Calculated properties

compound	symmetry	functional	result	lab value
tin diiodide (SnI2)	P42/mmc	DFT-HSE06	computed least direct gap 1.87 eV	SnI2 (layered 2H-PbI2 type (1T) monolayer, P-3m1): band gap = 2.94 eV (monolayer, film, scanning tunnelling spectroscopy)
potassium aluminum molybdate (KAlMo2O8)	R-3	DFT-HSE06	computed least direct gap 5.53 eV	-
LaSrNaF6	P3	DFT-r2SCAN	computed least direct gap 7.45 eV	-
Y2GeI2	R-3m	vdW-DF3-opt2	computed least direct gap 0.48 eV	-
LaK2BrF4	P4/mmm	DFT-PBEsol	computed least direct gap 4.43 eV	-
Nb2TiON4	Cmc21	DFT-HSE06	computed least direct gap 2.10 eV	-
Cu3K2CsAs2	R-3m	DFT-HSE06	computed least direct gap 1.93 eV	-
HfOCl2	P21/m	r²SCAN+rVV10	computed least direct gap 4.38 eV	-
OsMg2H6	Fm-3m	DFT-HSE06	computed least direct gap 4.66 eV	-
CsHBrCl	Ima2	DFT-HSE06	computed least direct gap 5.86 eV	-
ThLa3O4F5	P-43m	DFT-HSE06	computed least direct gap 6.23 eV; computed band gap with spin-orbit coupling 6.05 eV	-
WNbK3O7	P21/m	DFT-HSE06	computed least direct gap 3.01 eV	-
Sr2Sn	Pnma	DFT-HSE06	computed least direct gap 0.53 eV	-
KPt(CN)3	C2	DFT-HSE06	computed least direct gap 4.65 eV; computed band gap with spin-orbit coupling 4.36 eV	-
LuYO2Cl2	P4mm	DFT-HSE06	computed least direct gap 6.38 eV	-
KBiNb2O7	P1	DFT-HSE06	computed least direct gap 4.15 eV; computed band gap with spin-orbit coupling 3.99 eV; density 5.45 g/cm³; energy above competing phases 10 meV/atom	-
ordered GeI0.5Cl1.5	Pm	DFT-HSE06	computed least direct gap 3.29 eV	-
Ca2P2S6	P21/c	DFT-HSE06	computed least direct gap 4.27 eV	-
Sr3Rh(CN)3	P63/m	DFT-HSE06	computed least direct gap 1.81 eV	-
Sn2NaN3	Cmc21	DFT-HSE06	computed least direct gap 1.89 eV	-
thallium(I) orthoborate (Tl3BO3)	P63/m	DFT-HSE06	computed least direct gap 2.28 eV	-
CuLiS	Cmme	DFT-HSE06	computed least direct gap 3.12 eV; density 3.28 g/cm³	-
KAlF4	P4/mbm	DFT-HSE06	computed least direct gap 9.57 eV	-
NaCl-type cadmium selenide	-	HSE06+D3	computed least direct gap 2.12 eV; density 7.26 g/cm³	CdSe (P63mc): band gap = 1.8 eV (295 K), density = 5.74 g/cm³ (300 K)
Ca3Mg2Cu2As4	P-3m1	r²SCAN+rVV10	computed least direct gap 1.12 eV	-
antimony tribromide (SbBr3)	R3c	DFT-HSE06	computed least direct gap 3.02 eV	-
MgBe4S5	C2	DFT-HSE06	computed least direct gap 4.12 eV	-
SnCs2As2	Ibam	DFT-HSE06	computed least direct gap 1.87 eV	-
BiMgI2	R-3m	DFT-HSE06	computed least direct gap 1.04 eV	-
Y2CI2	R-3m	DFT-HSE06	computed least direct gap 1.59 eV	-
Mg2Mo3O8	P63mc	DFT-HSE06	computed least direct gap 2.98 eV	-
Ruddlesden-Popper Sr2TiO4	I4/mmm	DFT-HSE06	computed least direct gap 3.76 eV; density 5.05 g/cm³; energy above competing phases -11 meV/atom	density = 4.7 g/cm³